Calculated properties

When BeGaNS in P3m1 is calculated with r2SCAN, the calculated band gap is 0.9 eV.
When Bi2O3 in Cmc21 is calculated with HSE06, the calculated band gap is 3.0 eV. In experiments on Bi2O3 (P21/c), the band gap is 2.9 eV.
We ran r2SCAN on BeGa2O4 in No. 148 and found that its calculated band gap is 3.7 eV.
When DyNbO4 in I41/a is calculated with r2SCAN (remark: 4f levels left out), the calculated band gap is 4.3 eV. Measurements on DyNbO4 (monoclinic fergusonite, C2/c) find a band gap of 4.93 eV (powder, UV-vis diffuse reflectance).